DFT results

| crystal | space group | functional | result | observed |
|---|---|---|---|---|
| Li2MgCl4 | Imma | DFT-r2SCAN | density 2.12 g/cm³; energy above competing phases -3 meV/atom; cohesive energy 3.55 eV/atom | - |
| o-hafnium oxide | Pca21 | DFT-HSE06 | volume 11.1 Å³ per atom | HfO2 (P21/c): volume 11.53 Å³/atom (diffraction) |